| Formula | Space group | Case | Theory | Remark | Result | experiment |
|---|---|---|---|---|---|---|
| wurtzite-derived Mg2PN3 | - | under biaxial strain of +2.4% in the (100) plane, other dimensions fixed | mBEEF | - | hole conductivity effective mass (directional harmonic mean) 1.226 m_e | - |
| TiCuAl | Imma, No. 74 | - | DFT (LDA) | - | net magnetization 0.23 μ_B/atom | - |
| In4BNP4 | R3m, No. 160 | - | PET-OMat-S (machine-learned potential) | - | formation enthalpy 0.09 eV per atom | - |
| MgCu2Zn3O6 | P31m, No. 157 | - | MACE-MPA-0 (machine-learned potential) | - | formation enthalpy -1.39 eV per atom | - |
| CrV2WN4 | P3m1, No. 156 | P3m1 atomic arrangement with 9% mixed pairs | MS0 | - | computed energy band gap 0.00 eV | - |
| V4AlGa | Cmmm | - | DFT (r2SCAN) | - | reflectance R at λ = 589 nm 51.26 %; refractive index at 589 nm 3.939; refractive index at 193 nm 1.798; extinction coefficient at 193 nm 2.314 | - |
| Co2NiCu3Sn2 | Pm, No. 6 | -1% uniaxial deformation along [001] | SevenNet-0 (machine-learned potential) | - | atomic volume 13.5 A^3/atom | - |
| Au3PSe4 | Pmn21, No. 31 | - | DFT (PBEsol) | without LO-TO splitting | ω_max(Γ) 353 cm-1 | - |
| FrLiHgTe2 | I-4m2, No. 119 | - | SCAN | - | hole conductivity effective mass (directional harmonic mean) 0.289 m_e | - |
| Nb3Mo7 | C2/m, No. 12 | - | DFT (PBEsol) | - | electronic density of states near the Fermi level (within about 0.2 eV) 0.568 states/eV per atom | - |
| Lu6ZnAl5 | Cmmm, No. 65 | - | DFT (PBEsol) | - | atomic volume 20.8 A^3/atom | - |
| Ca2CuO3 | Immm, No. 71 | - | vdW-DF2 | - | computed energy band gap 0.00 eV | band gap = 1.7 eV (electron spectroscopy) |
| TlInAl2Po4 | P4/mcc, No. 124 | - | hybrid DFT (HSE06) | - | formation enthalpy -0.35 eV per atom | - |
| BSc3Al3Sb7 | R3m, No. 160 | same cell size and shape as BGa3Al3Sb7 | DFT (r2SCAN) | doubtful: the gap is so narrow that the bands may be crossed or inverted | computed energy band gap 0.14 eV | - |
| InCuO | P21/m, No. 11 | at p = 3 GPa | DFT (PBEsol) | - | atomic volume 15.7 A^3/atom | - |
| As2O3 | P-421c, No. 114 | - | DFT (r2SCAN) | - | incompressibility 14 GPa | As2O3 (P21/c): bulk modulus = 21 GPa (synchrotron powder diffraction in helium to 30 GPa) |